{"formula": "monoclinic zirconium molybdenum telluride ZrMo3Te8", "sg": "Pm", "case": "substitutional P impurity at the Te site (PTe) (site 3 of 8), 1/16 substitution", "xc": "rVV10", "average DOS within approximately ±0.4 eV of the Fermi level [states/eV per atom]": 0.593}
{"formula": "BaPbS2O6", "sg": "P21/m", "xc": "B3LYP", "calculated band gap [eV]": 5.29}
{"formula": "Ti3Co", "sg": "Pm-3m", "xc": "RPBE", "average DOS within approximately ±0.4 eV of the Fermi level [states/eV per atom]": 1.747, "frequency of the highest optical mode at Γ in the computed cell [1/cm]": 298.3}
{"formula": "ordered ZrNCl0.75I0.25", "case": "two-dimensional structure", "xc": "PBEsol", "remark": "doubtful", "IP [eV]": 6.54}
{"formula": "NbWMoReS8", "sg": "Pmm2", "xc": "SCAN", "remark": "doubtful: it includes the strain energy of another functional's geometry", "E_f [eV per atom]": -0.86}
{"formula": "VW2N3", "sg": "R32", "case": "neutral W-on-V antisite, 24-atom cell, from the pure elements", "xc": "SevenNet-l3i5 (machine-learned potential)", "E_f [eV]": 2.08}
{"formula": "tetragonal Fe2CoNi intermetallic", "sg": "P4/mmm", "case": "(110) slab, film thickness 8.1 Å", "xc": "PBE", "E_vac − EF [eV]": 4.41}
{"formula": "SnGeSTe", "sg": "R3m", "xc": "PET-MAD-S 1.6 (machine-learned potential)", "remark": "doubtful: it relaxed to a cell whose proportions differ from the given one's by over 8%", "volume per atom [Å³ per atom]": 27.4}
{"formula": "monoclinic ordered Ga0.25Al0.75N", "sg": "Cm", "case": "neutral N vacancy (VN) (site 6 of 8), 32-atom simulation cell, with respect to the elemental phases", "xc": "PBE", "E_f [eV]": 5.08}
{"formula": "rhombohedral Sb2SeTe2", "sg": "R-3m", "xc": "PBE+D3(BJ)", "a-axis length [angstrom]": 4.189, "c lattice constant [angstrom]": 58.40, "ρ [g/cm³]": 6.485, "mean distance to the closest neighbouring atom [angstrom]": 2.957, "avg. interlayer spacing [angstrom]": 9.732}
{"formula": "tetragonal TiCu6Ga intermetallic", "sg": "P4/mmm", "case": "substitutional Li impurity at the Ga site (LiGa), 1/4 substitution", "xc": "PBE", "substitution energy E_sub [eV]": 0.27}
{"formula": "monoclinic ordered W0.25Mo0.75Te1.5S0.5", "sg": "Pm", "xc": "LDA", "hole effective mass (harmonic mean over directions) [m_0]": 1.778}
{"formula": "cubic LiCu3 intermetallic", "sg": "Pm-3m", "xc": "PBE", "average DOS within approximately ±0.4 eV of the Fermi level [states/eV per atom]": 0.300, "mixing energy relative to Li and Cu in the Fm-3m structure [meV/atom]": -38.78}
{"formula": "cubic rubidium potassium scandium hydride Rb2KScH6 (110)", "sg": "Fm-3m", "case": "film thickness 13.0 Å", "xc": "PBEsol", "calculated Eg^dir [eV]": 2.575}
{"formula": "MgGeN2", "sg": "P3m1", "case": "(11-20) surface, 6.4 Å film", "xc": "PBE+D3", "E_vac − E_CBM [eV]": 3.89}
{"formula": "TaCu", "sg": "R-3m", "case": "(11-20) surface, 9.8 Å film", "xc": "LDA", "average DOS within approximately ±0.2 eV of the Fermi level [states/eV per atom]": 0.795}
{"formula": "GaAl4P5", "sg": "Imm2", "case": "(100) surface, 5.8 Å film", "xc": "revPBE+D3(BJ)", "calculated band gap [eV]": 0.42}
{"formula": "monoclinic beryllium cadmium zinc telluride BeCd4Zn3Te8", "sg": "Pm", "case": "neutral Cd vacancy (VCd) (site 4 of 4), 32-atom simulation cell, with respect to the elemental phases", "xc": "PET-OMAD-S (machine-learned potential)", "E_f [eV]": 1.93}
{"formula": "trigonal ordered In0.75Ga0.25Se", "sg": "P3m1", "case": "substitutional S impurity at the Se site (SSe) (site 1 of 4), 1/16 substitution", "xc": "PBE+D3(BJ)", "a-axis length [angstrom]": 3.958, "c lattice constant [angstrom]": 16.45, "average distance from the impurity site to the 3 nearest atoms [angstrom]": 2.540, "ΔV_atom/V_atom [%]": -0.602}
{"formula": "NaTl", "case": "(110) film, about 8 Å thick, with Pb for the outermost Na", "xc": "r2SCAN", "E_vac − EF [eV]": 3.77}
{"formula": "iron(III) vanadate-II", "case": "substitutional Sn impurity at the vanadium site (Sn_V), 1/6 substitution", "xc": "PBE", "remark": "not the ground state", "a-axis length [angstrom]": 5.709, "b lattice parameter [angstrom]": 8.394, "c lattice constant [angstrom]": 6.213, "average distance from the impurity site to the 4 nearest atoms [angstrom]": 1.967, "ΔV_atom/V_atom [%]": 0.480}
{"formula": "LiPt", "sg": "P-6m2", "xc": "LDA", "remark": "doubtful", "average DOS within approximately ±0.2 eV of the Fermi level [states/eV per atom]": 0.284}
{"formula": "cubic europium monotelluride (001)", "sg": "Fm-3m", "case": "film thickness 9.6 Å", "xc": "PBEsol", "remark": "doubtful", "average DOS within approximately ±0.2 eV of the Fermi level [states/eV per atom]": 0.717, "spin polarization near the Fermi level [%]": 91.18}
{"formula": "α-cristobalite germanium oxide (001)", "sg": "P41212", "case": "film thickness 5.5 Å", "xc": "SevenNet-0 (machine-learned potential)", "surface energy γ [J m⁻²]": 1.38}
{"formula": "rhombohedral ordered ZnSn0.5Ge0.5O3", "sg": "R3", "case": "neutral Sn vacancy (VSn), 40-atom simulation cell, with respect to the elemental phases", "xc": "WC", "remark": "doubtful: it includes the strain energy of another functional's geometry", "E_f [eV]": 9.24}
{"formula": "B1 lithium hydride", "case": "substitutional Ni impurity at the Li site (NiLi), 6.25% Ni doping", "xc": "PBE", "total magnetic moment per cell [Bohr magnetons]": 1, "largest local magnetic moment (spin contribution) [Bohr magnetons]": 0.711}
{"formula": "orthorhombic lutetium yttrium aluminum oxide LuYAl2O6", "sg": "Imm2", "xc": "B3LYP", "calculated largest energy gap near the Fermi level [eV]": 6.531, "calculated HOMO-LUMO energy gap ΔEHL [eV]": 6.531}
{"formula": "hexagonal ZrRuV intermetallic", "sg": "P-62m", "xc": "r2SCAN", "average DOS within approximately ±0.4 eV of the Fermi level [states/eV per atom]": 0.942}
{"formula": "RbKS3", "sg": "Cmc21", "case": "(100) surface, 11.0 Å film", "xc": "SCAN", "calculated band gap [eV]": 1.77}
{"formula": "monoclinic zirconium trialuminide", "sg": "C2/m", "case": "neutral B at an interstitial site (B_i), Al-rich case, periodic cell with 32 atoms", "xc": "LDA", "remark": "doubtful: it includes the strain energy of another functional's geometry", "E_f [eV]": 1.40}
{"formula": "trigonal BeZn3S3Se (11-20)", "sg": "P3m1", "case": "film thickness 5.6 Å", "xc": "HSE03", "calculated Eg^dir [eV]": 3.487}
{"formula": "nickeline (NiAs)", "sg": "P63/mmc", "xc": "PBEsol", "volume per atom [Å³ per atom]": 14.2, "experiment": "volume = 14.07 Å³/atom (diffraction)"}